Simulation summary

With r2SCAN linear response, Monte Carlo, we obtain for Co2Sr2O5 (Pmmm) a Néel temperature by linear response of 683 K. Experiment gives SrCoO2.5 (Ima2) a Néel temperature of 537 K (by differential scanning calorimetry, on a polycrystal).

With r2SCAN linear response, Monte Carlo, we obtain for Rb2Cr3S4 (Cm) (transition: Néel) a Néel temperature by linear response of 189 K.

With r2SCAN linear response, Monte Carlo, we obtain for NiCa2O2Cl2 (I4/mmm) a Néel temperature by linear response of 216 K.

With r2SCAN linear response, Monte Carlo, we obtain for MnSr2P2 (Cmc21) a Néel temperature by linear response of 98 K.

Calculations on PbCuO2 (Imma) (transition: Néel) with r2SCAN linear response, Monte Carlo yield a Néel temperature by linear response of 147 K.

Calculations on FeKO2 (I-42d) with r2SCAN linear response, Monte Carlo yield a Néel temperature by linear response of 982 K. In the lab, FeKO2 (Pbca) shows a Néel temperature of 983 K.

Calculations on LiMnAlSb2 (P-4m2) with r2SCAN linear response, Monte Carlo yield a Néel temperature by linear response of 297 K.

With r2SCAN linear response, Monte Carlo, we obtain for MoCsF4 (P4/mmm) a Néel temperature by linear response of 161 K.

Calculations on CuFeO5As (C2/c) (transition: Néel) with r2SCAN linear response, Monte Carlo yield a Néel temperature by linear response of 263 K.

Calculations on GaFeAs2 (I-42d) with r2SCAN linear response, Monte Carlo yield a Néel temperature by linear response of 612 K.

Calculations on CuFeO5P (C2/c) (transition: Néel) with r2SCAN linear response, Monte Carlo yield a Néel temperature by linear response of 249 K.

With r2SCAN linear response, Monte Carlo, we obtain for OsSBr7 (P1) (transition: Néel) a Néel temperature by linear response of 96 K.

With r2SCAN+U linear response, Monte Carlo, we obtain for CoRbO2 (I-42d) (transition: Néel) a Néel temperature by linear response of 718 K.

With r2SCAN linear response, Monte Carlo, we obtain for CdCuO2 (Pmma) a Néel temperature by linear response of 159 K.

With r2SCAN+U linear response, Monte Carlo, we obtain for MnTl2F6 (F-43m) (transition: Néel) a Néel temperature by linear response of 25 K.

Calculations on FeK2IO6 (R-3m) (transition: Néel) with r2SCAN linear response, Monte Carlo yield a Néel temperature by linear response of 68 K.

With PBE+U linear response, Monte Carlo, we obtain for SrLaCuCoO5 (Pmm2) (transition: Néel) a Néel temperature by linear response of 594 K.

Calculations on CoNiRb2Cl6 (P4/mmm) with r2SCAN linear response, Monte Carlo yield a Néel temperature by linear response of 357 K.

Calculations on NiBaF4 (Cmc21) with r2SCAN linear response, Monte Carlo yield a Néel temperature by linear response of 70 K. As measured, it has a Néel temperature of 70 K.

With r2SCAN linear response, Monte Carlo, we obtain for CoSrN (P42/mmc) a Néel temperature by linear response of 579 K.

With r2SCAN linear response, Monte Carlo, we obtain for Fe2BaSe4 (I4/m) a Néel temperature by linear response of 401 K.

Calculations on CoNa2S2 (P-4m2) with r2SCAN linear response, Monte Carlo yield a Néel temperature by linear response of 180 K.

Calculations on Re2Sr3O7 (I4/mmm) with r2SCAN linear response, Monte Carlo yield a Néel temperature by linear response of 840 K.

Calculations on perovskite KCoF3 (Pm-3m) (transition: Néel) with r2SCAN linear response, Monte Carlo yield a Néel temperature by linear response of 213 K. Experimentally, it has a Néel temperature of 125 K.